Calculated properties

cubic strontium difluoride (space group Fm-3m, No. 225) by PBEsol (remark: without LO-TO splitting) -> highest-frequency Γ mode without LO–TO splitting 284 cm⁻¹ [experimental value: highest zone-centre phonon 383 cm⁻¹ (fluorite, 300 K)]
tetragonal HfNbCN (space group I41md, No. 109) by PBEsol (remark: without LO-TO splitting) -> highest-frequency Γ mode without LO–TO splitting 638 cm⁻¹
spinel zinc aluminum sulfide by PBEsol -> cell volume per atom 17.7 A^3/atom [experimental value: volume 17.88 Å³/atom (diffraction)]
rock-salt MgS (space group Fm-3m) by LDA -> computed electronic band gap 2.59 eV